* niobium phosphide (NbP) in #109: GGA-PBE (remark: without LO-TO splitting) highest optical phonon frequency at Γ 381 1/cm [experimental value: highest zone-centre phonon 391 cm⁻¹ (single crystal, Raman at room temperature)]
* B2 MgAg in Pm-3m: GGA-PBE (remark: without LO-TO splitting) highest optical phonon frequency at Γ 195 1/cm
* Ga$_{2}$TeS in #166: GGA-PBE (remark: without LO-TO splitting) highest optical phonon frequency at Γ 166 1/cm
* intermetallic AgCu$_{3}$Al in #160: PET-OMat-S (machine-learned potential) (remark: without LO-TO splitting) highest optical phonon frequency at Γ 312 1/cm